LDA predicts that full-Heusler MnFe2Si has a net moment of 0.7 μB per atom. Measurements on it find a saturation moment per atom of 0.6 μB (L2_1, 5 K, bulk, prepared at 900 C).
r2SCAN predicts that EuAg4Au (space group Cmmm) (remark: doubtful) has a density of states within about 0.4 eV of the Fermi level of 0.856 states/eV per atom and a spin polarisation near the Fermi level of 55.45 %.
PBE gives a two-dimensional structure of MoSeTe (space group P63mc, no. 186) (1-layer slab) (remark: doubtful) an electron affinity of 4.2 eV.
PBEsol gives the (11-20) surface plane of ilmenite-type MgSiO3 (film thickness 7.1 Å) a computed smallest direct gap of 3.623 eV. Experimentally, bulk MgSiO3 (enstatite, Pbca) has a band gap of 8.8 eV (300 K, normal-incidence specular reflectance).
PBE+D3 predicts that orthorhombic MgSiN2 (space group Pna21) (remark: doubtful: it includes the strain energy of another functional's geometry) has an energy of formation of -1.4 eV per atom.
LDA predicts that a neutral Ga vacancy in Ti2GaAl (space group Cmmm) (32-atom cell) has a density of states within about 0.4 eV of the Fermi level of 0.824 states/eV per atom.
PBEsol gives a neutral Al monovacancy (V_Al) in ordered Al0.25In0.75P (space group P-43m, no. 215) (32-atom host supercell, chemical potentials taken from the elemental phases) (remark: doubtful: it includes the strain energy of another functional's geometry) a defect formation energy of 5.1 eV.
PBE+D3(BJ) gives Mo3ReS4Se4 (space group Pm, no. 6) an energy of formation of -0.7 eV per atom.
PBEsol predicts that BaCoNiAs2 (space group I-4m2, no. 119) (remark: doubtful: it includes the strain energy of another functional's geometry) has an energy of formation of -0.6 eV per atom.
PBEsol predicts that the (010) surface plane of TiTaSi4 (space group Amm2, no. 38) (film thickness 7.1 Å) has a work function of 4.7 eV.
PBEsol predicts that the (11-20) surface plane of InGaNAs (space group P3m1, no. 156) (film thickness 7.5 Å) has a mean distance to the nearest neighbour of 2.073 Å, a distance between the film's outermost nuclei of 6.790 Å and a shortest distance between two atoms of 1.842 Å.
LDA predicts that a two-dimensional structure of MoSeS (space group C2/m, no. 12) (1-layer slab) has a computed band gap of 1.6 eV. When MoSeS (P3m1) is measured, the band gap is 1.96 eV (film, 1 layer, 13 K, scanning tunnelling spectroscopy).